Calculated properties

r2SCAN meta-GGA gives InAuTi6 (space group Pm-3, no. 200) (at 1.5 GPa) an a-axis lattice constant of 5.135 Å, a ρ_calc of 7.345 g/cc, an average nearest-neighbor distance of 2.596 Å and a ⟨d⟩ from the Au site to its 12 NNs of 2.857 Å.

DFT-LDA predicts that Al5Co4Ti (space group P4/mmm, no. 123) (remark: doubtful: it includes the strain energy of another functional's geometry) has an E_f of -0.62 eV/atom.

PET-OMat-S+D3(BJ) (machine-learned potential) gives C4H3N3 (space group Pc, no. 7) (at 3 GPa) an atomic volume of 9.1 Å³ per atom. In the lab, C4H3N3 (Pc) at ambient pressure shows a volume of 10.74 Å³/atom (158 K, diffraction).

Stillinger-Weber (force field) predicts that Cd3Hg2STe4 (space group R3m) has an atomic volume of 31.9 Å³ per atom.